DFT results

## orthorhombic CdAsP (No. 24)
MS2 results
average volume per atom: 23.4 Å3/atom

## SnSSe, neutral Sn-site vacancy (next to 4 S and 2 Se) in a sheet, 27-atom supercell, referenced to the pure elements
DFT-PBEsol results
E_f: 3.38 eV

## tetragonal LaCuOSe (No. 129), (100) face, thickness t = 4.0 Å
DFT (r2SCAN) results
average distance from each atom to its closest neighbor: 2.341 angstrom
height difference between the highest and lowest nuclei in the film: 3.004 angstrom
smallest interatomic separation: 2.266 angstrom

## Ta2NbC3 (Immm), (010) surface, 4.5 Å film
DFT-PBE results
surface formation energy: 1.66 J/m²

## La5YTa2O14 (C2/m)
WC results
remark: doubtful: it includes the strain energy of another functional's geometry
mixing energy relative to La3TaO7 and Y3TaO7 in the Cmcm structure: 23.48 meV per atom

## TaW2MoN4 (Amm2)
DFT (r2SCAN) results
heat of formation: -0.55 eV atom⁻¹

## Si2GeN4 (P21/m), (010) surface, 4.4 Å film
DFT-PBE results
valence band maximum below the vacuum level: 5.87 eV

## hexagonal ordered Mo0.5W0.5S2 (No. 187), with +1.6% equibiaxial strain applied parallel to (0001)
HSE06@PBE results
remark: doubtful: the step to a band edge, which was taken from another method's bands, may not hold here
calculated largest energy gap near the Fermi level: 1.219 eV
calculated HOMO-LUMO gap: 1.219 eV
experiment: unstrained Mo0.5W0.5S2 (alloy, P63/mmc): band gap = 1.4 eV (photoluminescence at ambient conditions)